Computed values

GW (G₀W₀@PBE) gives monoclinic ScInGa₂O₆ [Cm] a calculated minimum direct energy gap of 3.323 eV.
PBE gives alpha-CdSO₄ [Pmn2₁] (remark: doubtful: it includes the strain energy of another functional's geometry) a formation energy of -1.29 eV atom⁻¹. In the lab, CdSO4 (Pmn21) shows a formation enthalpy of -1.5999 eV/atom (298 K).
MACE-MPA-0+D3(BJ) (machine-learned potential) predicts that In3GaSe2S2 [R3m] has a Voigt–Reuss–Hill shear modulus of 17.07 GPa, a Hill Young's modulus EH of 43.13 GPa, a c11 of 76.42 GPa, a c12 of 30.88 GPa, a c13 of 9.09 GPa and a c33 of 42.28 GPa.
PET-OMAD-S (machine-learned potential) gives wurtzite SiC (biaxially strained by +1% in the (0001) plane) a cell volume per atom of 10.6 Å^3/atom. Experimentally, unstrained SiC (P63mc) has a volume of 10.34 Å³/atom (diffraction).
r2SCAN+rVV10 gives monoclinic MnPS₃ [C2/m] (uniaxial strain ∥ [010]: +2.25%, transverse dimensions constant) an average nearest-neighbor distance ⟨dNN⟩ of 2.143 Å, a minimum distance from S to its nearest neighbors of 2.027 Å and a distance from S to its farthest first-shell neighbor of 2.032 Å.
PBEsol predicts that orthorhombic MnFePtCo₅ [Pmmm] (-3.6% uniaxial deformation along [001]) has a maximum atom-resolved spin moment of 2.495 μ_B and a uniaxial normal stress (compression negative) of -12.05 GPa.
PBEsol gives rhombohedral GaBN₂ [R3m] (P = 10 GPa) a cell volume per atom of 8.2 Å^3/atom.
PBE+D3(BJ) gives trigonal Ga₄Te₂SeS [P3m1] (-2.4% uniaxial deformation along [11-20]) a unit-cell parameter a of 3.890 Å, a lattice constant c of 32.39 Å, a mass density of 5.122 g/cc, an average nearest-neighbor distance ⟨dNN⟩ of 2.489 Å, a minimum distance from S to its nearest neighbors of 2.421 Å and a distance from S to its farthest first-shell neighbor of 2.448 Å.
PBE gives NaZnF3 [Pnma] a conduction-band effective mass of 0.50 m_0.
r²SCAN predicts that Ti2CGe [P63/mmc] (on the lattice of Ti2CSn) has an average nearest-neighbor distance ⟨dNN⟩ of 2.356 Å and a mean distance d_avg of the 12 nearest atoms from the Ge site of 3.039 Å.
PBE gives cubic ScSb [Fm-3m] (lattice parameters set to ScAs values) (remark: without LO-TO splitting) a highest phonon wavenumber at q = 0 (without LO–TO splitting) of 298 1/cm.
PBEsol gives orthorhombic ordered Sc₀.₇₅Ga₀.₂₅N [Pmmm] a cell volume per atom of 10.8 Å^3/atom.
r2SCAN+D3(BJ) gives W4SeTe7 [Pm] (+4.5% biaxial strain in the (001) plane) a density of electronic states g(E) within roughly 0.4 eV on either side of the Fermi level of 0.315 states/eV per atom, a strain-induced change in total energy of 49.58 meV per atom and an average in-plane normal stress (+ tensile, − compressive) of 6.327 GPa.
WC predicts that trigonal CsCu₃S₂ [P-3m1] (-4.5% uniaxial deformation along [1-100]) has a hole eff. mass (directional harmonic avg.) of 0.671 m_0.
PBE gives trigonal PtAu₃Bi₂Sn₂ [P3m1] (P = 1 GPa) a ΔV/V0 of -1.220 %.
PBE gives rhombohedral ordered In₀.₂Al₀.₈P [R3m] (uniaxial strain ∥ [0001]: +1%, transverse dimensions constant) a conduction-band effective mass of 0.34 m_0.